First-principles data

crystal, space group, system, functional, result, measured
CaGdO₂, R3̄m, boron in an interstitial position (Bᵢ), r²SCAN, change in the cell's net magnetic moment due to a single boron interstitial 0.73 μ_B, -
C15 LaIr₂, -, -, r²SCAN, heat of formation -0.78 eV per atom, -
Ti5Si4, P41212, interstitial N, r²SCAN, N binding energy (one added atom) 1.02 eV; lattice volume expansion due to a single nitrogen interstitial 6.3 Å3; change in the cell's net magnetic moment due to a single nitrogen interstitial 0.00 μ_B, -
BiMg₂O₂(AsO₄), Cmcm, -, r2SCAN+rVV10, density 5.53 g/cm^3; E_compound − E_competing phases 19 meV per atom; E_coh per atom 4.74 eV per atom, -
LiTaSiO5, P21/c, -, r²SCAN, magnetization M 0.00 Bohr magnetons per atom, -
ordered In₀.₅Al₀.₅O, R3̄m, -, r²SCAN, density 6.16 g/cm^3; E_compound − E_competing phases 66 meV per atom; E_coh per atom 5.31 eV per atom; electronic density of states at the Fermi level N(EF) 0.00 per eV per atom, -
spinel ZnIn₂O₄, -, -, r2SCAN+U, compression modulus 157 GPa, -
high-temperature hexagonal BaAl₂O₄, -, -, r2SCAN0, average volume per atom 14.7 Å³ per atom, volume 14.88 Å³/atom (diffraction)
pyrochlore Y₂Ti₂O₇, -, -, r²SCAN, heat of formation -3.66 eV per atom, formation enthalpy -3874 kJ/mol (298 K)
β-GaO(OH), -, (120) surface plane, r2SCAN+rVV10, surface formation energy 1.20 J/m^2, -
AgMg₂InTe₄, I4̄2m, face: (1 0 2), a search for surface states (r2SCAN+rVV10), computed energy range of the band gap covered by surface states 0.13 eV; computed band gap narrowing due to occupied surface states 0.13 eV; computed band gap narrowing due to unoccupied surface states 0.00 eV, -
(101̄1)-oriented La₂GdO₃ surface, P3̄m1, -, r²SCAN, workfunction 2.51 eV, -
KCuO, I4/mmm, -, HSE, computed energy gap 2.84 eV, -
Li₄Fe₃GaO₈, P4̄m2, -, r2SCAN+U+rVV10, density 4.64 g/cm^3; E_compound − E_competing phases 12 meV per atom, -
Mg4VO5, I4/m, -, r2SCAN+U, ΔG(*OH) -0.84 eV; η_OER 1.97 V; free energy change from *OH to *O -0.03 eV, -
Tl3TaS4, I-43m, -, r2SCAN+rVV10, heat of formation -0.79 eV per atom, -